Simulation summary

HSE06 run on SnPbSr2O6 [P21/c], at 8 gigapascals finished: a-axis lattice constant = 5.687 Å, b-axis length = 5.754 Å, length of lattice vector c = 9.865 Å, theoretical density = 7.512 g/cm^3, mean NN distance = 2.127 Å, shortest center-to-vertex distance in the Sn coordination polyhedron = 2.034 Å
r2SCAN run on Zr2Ge [I4/mcm] finished: a-axis lattice constant = 6.674 Å, length of lattice vector c = 5.398 Å, theoretical density = 7.046 g/cm^3, mean NN distance = 2.806 Å, average bond length from Ge to its 10 closest atoms = 2.828 Å
r2SCAN run on NaCl-type MgSe, under uniaxial strain of -1.5% in the [111] direction finished: a-axis lattice constant = 5.448 Å, theoretical density = 4.242 g/cm^3, mean NN distance = 2.724 Å, shortest center-to-vertex distance in the Se coordination polyhedron = 2.724 Å, largest Se–ligand distance in the first coordination shell = 2.724 Å, ⟨ε_⊥⟩ = 0.324 %; vs observed: unstrained MgSe (rock salt, Fm-3m): density 4.21 g/cm³; unstrained MgSe (rock-salt, Fm-3m): a = 5.45 Å (298 K)
r2SCAN run on AgScBaS2Se [Cmcm], at 1 gigapascals finished: a-axis lattice constant = 4.030 Å, b-axis length = 13.77 Å, length of lattice vector c = 10.21 Å, theoretical density = 5.081 g/cm^3, mean NN distance = 2.634 Å, shortest center-to-vertex distance in the Se coordination polyhedron = 2.578 Å
HSE06 run on α-SnS [Pnma] finished: a-axis lattice constant = 11.39 Å, b-axis length = 3.965 Å, length of lattice vector c = 4.485 Å, theoretical density = 4.942 g/cm^3, mean NN distance = 2.623 Å, shortest center-to-vertex distance in the S coordination polyhedron = 2.623 Å; vs observed: a = 11.19, b = 3.98, c = 4.33 Å (295 K, synchrotron powder XRD, on the paper's own axes), density 5.22 g/cm³ (orthorhombic, 298 K)
r2SCAN run on IrCsTe2 [P63/mmc] finished: a-axis lattice constant = 4.157 Å, length of lattice vector c = 16.54 Å, theoretical density = 7.786 g/cm^3, mean NN distance = 2.970 Å
r2SCAN run on AgCu2SbTe4 [I-42m], +1.5% biaxial strain in the (110) plane finished: a-axis lattice constant = 6.228 Å, length of lattice vector c = 12.40 Å, theoretical density = 5.989 g/cm^3, mean NN distance = 2.637 Å, shortest center-to-vertex distance in the Te coordination polyhedron = 2.575 Å, largest Te–ligand distance in the first coordination shell = 2.843 Å
r2SCAN run on purple gold (Al2Au), -1.5% biaxial strain parallel to (111) finished: a-axis lattice constant = 5.980 Å, theoretical density = 7.797 g/cm^3, mean NN distance = 2.584 Å, shortest center-to-vertex distance in the Al coordination polyhedron = 2.584 Å, largest Al–ligand distance in the first coordination shell = 2.606 Å, lattice strain perpendicular to the (111) planes = 1.476 %; vs observed: unstrained Al2Au (C1, Fm-3m): density 7.5 g/cm³; unstrained Al2Au (fluorite, Fm-3m): a = 6 Å (298 K)
r2SCAN+D3(BJ) run on GeSnS3Te [P3m1] finished: a-axis lattice constant = 3.618 Å, length of lattice vector c = 12.20 Å, theoretical density = 4.984 g/cm^3, mean NN distance = 2.573 Å, shortest center-to-vertex distance in the Sn coordination polyhedron = 2.555 Å, largest Sn–ligand distance in the first coordination shell = 2.555 Å
rVV10 run on HfS2 [R-3m] finished: a-axis lattice constant = 3.671 Å, length of lattice vector c = 17.91 Å, theoretical density = 5.781 g/cm^3, mean NN distance = 2.569 Å; vs observed: HfS2 (hexagonal, P-3m1): density 6.03 g/cm³ (theoretical density)
r2SCAN run on GeSiN2O [Cm] finished: a-axis lattice constant = 10.17 Å, b-axis length = 2.977 Å, length of lattice vector c = 4.771 Å, theoretical density = 3.749 g/cm^3, mean NN distance = 1.696 Å, cell angle beta (conventional cell) = 117.4 degrees
HSE06 run on AlIn2ScN4 [Cmmm] finished: a-axis lattice constant = 6.332 Å, b-axis length = 8.931 Å, length of lattice vector c = 3.182 Å, theoretical density = 6.600 g/cm^3, mean NN distance = 2.183 Å
r2SCAN run on PtRh2Ru [I-4m2] finished: a-axis lattice constant = 3.816 Å, length of lattice vector c = 7.703 Å, theoretical density = 14.86 g/cm^3, mean NN distance = 2.698 Å, shortest center-to-vertex distance in the Rh coordination polyhedron = 2.698 Å, largest Rh–ligand distance in the first coordination shell = 2.711 Å
r2SCAN run on TiCoPtGa [I-4m2], at 2 GPa finished: a-axis lattice constant = 3.867 Å, length of lattice vector c = 7.173 Å, theoretical density = 11.50 g/cm^3, mean NN distance = 2.637 Å, shortest center-to-vertex distance in the Ga coordination polyhedron = 2.637 Å, largest Ga–ligand distance in the first coordination shell = 2.735 Å
r2SCAN+D3(BJ) run on Hf2SnSe6 [P-3m1] finished: a-axis lattice constant = 3.774 Å, length of lattice vector c = 18.68 Å, theoretical density = 6.840 g/cm^3, mean NN distance = 2.681 Å
PBEsol run on β1-NdMg3 finished: a-axis lattice constant = 7.374 Å, theoretical density = 3.598 g/cm^3, mean NN distance = 3.193 Å, average bond length from Mg to its 8 closest atoms = 3.193 Å; vs observed: a = 7.363 Å (BiF3 type, powder, X-ray Rietveld refinement)